Within PBEsol, InSbSe3 (space group R3m) (on the lattice of BiSbSe3) is found to have a density of states N(E) averaged over approximately EF ± 0.2 eV of 0.453 states/eV per atom. Within PET-MAD-S 1.6 (machine-learned potential), Pb5STe4 (space group I4/mmm) is found to have a cell volume per atom of 33.5 Å^3/atom. Hg3Cd3S4Se2 (space group Cm) (ε_[100] = +1.6%, uniaxial) was studied in PBEsol, where its ΔE vs. the undeformed cell equals 0.940 meV/atom and its applied uniaxial stress (σ > 0 for tension) equals 0.736 GPa. Experiment gives unstrained La2Zr2O7 (Fd-3m) a volume of 14.26 Å³/atom (diffraction). La2Zr2O7 (space group Fd-3m) (-2% uniaxial strain along [110]) was studied in PBEsol, where its cell volume per atom equals 13.9 Å^3/atom. sodalite-type tetracalcium trialuminate was studied in PBE, where its electron effective mass m* equals 0.46 mₑ. Sn2Hf2SeS7 (space group P1) ((001)-plane biaxial strain: +1.5%) was studied in PBEsol, where its maximum first-shell S–neighbour separation r_max equals 2.870 Å and its out-of-plane strain normal to (001) equals -1.228 %. Within PBEsol, Y5LuTa2O14 (space group C2/m) is found to have an orientationally averaged effective hole mass (harmonic average) of 2.284 mₑ. Al3B5N8 (space group P3m1) (under 3 GPa pressure) was studied in PBE+D3(BJ), where its density of states N(E) averaged over approximately EF ± 0.4 eV equals 0.191 states/eV per atom.